## Cu2ZnSnO4 (P-3m1), +1.5% biaxial strain in the (0001) plane
PBEsol results
volume: 13.3 Å³/atom

## Bi2Sn6AuPd (P2, no. 3), -2.4% equibiaxial strain in (100)
PBEsol results
volume: 24.8 Å³/atom

## berlinite (AlPO4) (P3221)
PBEsol results
volume: 13.2 Å³/atom
observed: volume 12.89 Å³/atom (diffraction)

## bcc Fe
PBEsol results
volume: 10.8 Å³/atom
observed: volume 11.73 Å³/atom (diffraction)

## alpha-MnS (Fm-3m), at 6 GPa
LDA results
remark: not the ground state
volume: 13.5 Å³/atom
observed: MnS (Fm-3m) at ambient pressure: volume 17.82 Å³/atom (diffraction)

## Zr3CaSr2O9 (P4/mmm, no. 123), at a pressure of 4.5 GPa
PBEsol results
volume: 13.7 Å³/atom

## B32 AlLi
PBE results
volume: 16.0 Å³/atom

## Ni4Pd3Ge4Si (I4mm, no. 107)
PET-OMat-S (machine-learned potential) results
volume: 14.1 Å³/atom

## Ga5P2As2Sb (Cm), -1.5% biaxial strain in the (001) plane
GFN1-xTB (tight binding) results
volume: 23.8 Å³/atom

## wurtzite ZnTe
revPBE+D3 results
volume: 28.1 Å³/atom
observed: volume 27.59 Å³/atom (diffraction)

## SnZrCaPbO6 (F-43m, no. 216)
PBE results
volume: 14.1 Å³/atom

## Si2GeO6 (C2, no. 5), -0.5% uniaxial deformation along [010]
PBE results
volume: 13.5 Å³/atom